Crystal & Space group & System & Functional & Remark & Result & expt. \\
\hline
Al1 In4 P2 Sb3 & Cm & - & BEEF-vdW & - & enthalpy of formation -0.15 eV atom⁻¹ & - \\
Cd1 Hg4 Te8 Zn3 & P3m1 & - & PET-OMat-S (machine-learned potential) & - & enthalpy of formation -0.29 eV atom⁻¹ & - \\
Hf2V3Co & R-3m & +2% uniaxial strain along [11-20] & r2SCAN & - & a-axis lattice constant 5.105 angstrom; lattice parameter c 12.25 angstrom; D$_{calc}$ 10.13 g/cc; avg. NN distance r$_{NN}$ 2.658 angstrom; minimum distance from V to its nearest neighbors 2.517 angstrom; longest V–X distance (X = first-shell neighbor) 2.599 angstrom & - \\
Al4 As7 Ga3 & R3m & - & PBEsol & - & electron band mass 0.07 m_e & - \\
Pb1 S2 Se3 Zn4 & R3m & - & PBEsol & - & calculated energy gap 0.51 eV & - \\
InB4N2As3 & R3m & - & r2SCAN & - & D$_{calc}$ 5.409 g/cc; avg. NN distance r$_{NN}$ 1.869 angstrom; a-axis lattice constant 3.005 angstrom; lattice parameter c 48.40 angstrom; mean distance between the B site and its first-shell neighbors 1.896 angstrom & - \\
As2 La6 S1 Se3 & C2 & at the lattice parameters of La$_6$P$_2$Se$_3$S & HSEsol & - & calculated energy gap 0.00 eV & - \\
Hf2Bi & I4/mmm & - & PET-MAD-S 1.6 (machine-learned potential) & without LO-TO splitting & highest Γ-point phonon frequency 166 cm⁻¹ & - \\
cubic AlP & - & (111)-plane biaxial strain: -0.8% & r2SCAN & - & a-axis lattice constant 5.451 angstrom; D$_{calc}$ 2.377 g/cc; avg. NN distance r$_{NN}$ 2.358 angstrom; minimum distance from P to its nearest neighbors 2.358 angstrom; longest P–X distance (X = first-shell neighbor) 2.368 angstrom; lattice strain Δd/d$_0$ of the (111) planes 0.411 % & unstrained AlP (F-43m): a = 5.45 Å (300 K); unstrained AlP (cubic, F-43m): density = 2.4 g/cm³ (300 K) \\
La4Lu2O9 & P3m1 & - & r2SCAN & without LO-TO splitting & highest Γ-point phonon frequency 573 cm⁻¹ & - \\
Mg2SSe & I-42d & -3% biaxial strain in the (001) plane, other dimensions held & PBE0 & - & calculated energy gap 4.99 eV & - \\
Hf1 Nb2 S6 & P$\bar{3}$1m & - & LDA & - & density of states within about 0.2 eV of the Fermi energy 0.544 states/eV per atom & - \\
C2 Nb1 Ti2 & C2/c & - & r2SCAN & - & λ 0.394; mean free path of electrons at 300 K 5.650 nm & - \\
3R-TaSe$_2$ & R3m & at p = 4 GPa & r2SCAN+D3(BJ) & - & calculated energy gap 0.00 eV & TaSe2 (R3m) at ambient pressure: band gap = 0 eV (a metal, no gap) \\
CsCl-type CoSi & - & under uniaxial strain of +0.5% in the [001] direction & LDA & - & average volume per atom 10.2 Å³ per atom & - \\
Nb2 Ta1 Ti1 & F$\bar{4}$3m & - & PBEsol & without LO-TO splitting & highest Γ-point phonon frequency 213 cm⁻¹ & - \\
CMn2 & P-3m1 & on the lattice of CV2 & HSE06 & - & calculated energy gap 0.00 eV & - \\
As1 Ge1 Na1 & P6$_3$mc & - & AM05 & doubtful: the gap is so narrow that the bands may be inverted & electron band mass 0.24 m_e & - \\
Al1 Nb1 Ni1 Ru1 & F$\bar{4}$3m & - & r2SCAN & without LO-TO splitting & highest Γ-point phonon frequency 300 cm⁻¹ & - \\
O6 Sr2 Ti1 Zr1 & C2/m & (001)-plane biaxial strain: -0.8% & rMS-RPBEl & - & average volume per atom 13.2 Å³ per atom & - \\
C4 Si3 Zr1 & P$\bar{4}$m2 & - & r2SCAN & without LO-TO splitting & highest Γ-point phonon frequency 851 cm⁻¹ & - \\
Nb1 S4 Sc1 & P2/c & - & HSE06 & - & D$_{calc}$ 3.645 g/cc; avg. NN distance r$_{NN}$ 2.427 angstrom; a-axis lattice constant 6.176 angstrom; cell parameter along the b axis 6.352 angstrom; lattice parameter c 6.418 angstrom; β angle of the conventional unit cell 105.7 deg & - \\
CaMg2N2 & P-3m1 & -0.75% uniaxial strain along [0001] & CHGNet 0.3.0 (machine-learned potential) & - & average volume per atom 13.4 Å³ per atom & - \\
Bi1 Br1 Ca4 Cl1 P1 & P2/m & - & MS-B86bl & - & enthalpy of formation -1.43 eV atom⁻¹ & - \\